{"formula": "B-Ta2O5(001)", "case": "10.7 Å thin film", "xc": "HSEsol", "computed direct band gap [eV]": 4.356, "experiment": "bulk Ta2O5 (Amm2): band gap 4.0 eV (powder, diffuse reflectance)"}